| Compound | Symmetry | Case | Theory | Remark | Result | experimental value |
|---|---|---|---|---|---|---|
| InAg | P-6m2, hexagonal | +4.5% biaxial strain in the (0001) plane, other dimensions held | GGA-PBEsol | without LO-TO splitting | highest zone-center phonon 131 cm⁻¹ | - |
| alpha-quartz silicon dioxide | P3<sub>2</sub>21, trigonal | - | GGA-PBEsol | - | shear modulus (Hill average) 39.33 GPa; Young's modulus (Hill average) 83.37 GPa; energy relative to the C2221 structure -0.65 meV/atom | shear modulus 44.3 GPa (295 K, Voigt-Reuss-Hill average of measured elastic constants), Young's modulus 95.6 GPa (single crystal, Hill average of measured single-crystal constants) |
| NiPtGeSi | Pm, monoclinic | +1% biaxial strain in the (010) plane | PET-OMat-S (machine-learned potential) | - | energy relative to the unstrained cell 1.322 meV/atom; mean in-plane stress, positive in tension 1.451 GPa | - |
| ordered In<sub>0.5</sub>Sc<sub>0.5</sub>N | P4/mmm, tetragonal | - | GGA-PBE | - | lowest optical phonon at the zone centre (negative if imaginary) 145.9 cm⁻¹ | - |
| BeLiAgS<sub>2</sub> | I-4m2, tetragonal | - | HSE06@PBE | - | calculated band gap 2.7 eV | - |
| spinel cadmium thiochromite | - | no spin | GGA-PBEsol | - | volume 18 Å³ per atom | CdCr2S4 (Fd-3m): volume 19.05 Å³/atom (diffraction) |
| Ti2AgCu3Al2 | Pm | - | GGA-PBE | - | magnetic moment 0.0 μB per atom | - |
| NASICON-type Sn<sub>2</sub>RbP<sub>3</sub>O<sub>12</sub> | - | +0.8% uniaxial strain along [0001] | r²SCAN | - | mean transverse strain -0.287 % | - |
| ordered AlP<sub>0.5</sub>As<sub>0.5</sub> | R3m, rhombohedral | -1.2% biaxial strain in the (11-20) plane | GGA-PBEsol | - | lowest optical phonon at the zone centre (negative if imaginary) 81.41 cm⁻¹; mean electronic relative permittivity 8.865 | - |
| AlGa<sub>2</sub>N<sub>3</sub> | P3m1, trigonal | -3% uniaxial strain along [11-20] | GGA-PBEsol | - | hole mass (harmonic mean over directions) 0.587 m_e; energy relative to the unstrained cell 9.857 meV/atom; uniaxial stress, positive in tension -9.521 GPa | - |
| SnSi2 | I-4m2 | +0.8% biaxial strain in the (110) plane | GGA-PBEsol | - | volume 25 Å³ per atom | - |
| calcium difluoride | Pnnm, orthorhombic | - | PET-OMAD-S (machine-learned potential) | - | bulk modulus 67 GPa | CaF2 (Fm-3m): bulk modulus 82.71 GPa (single crystal) |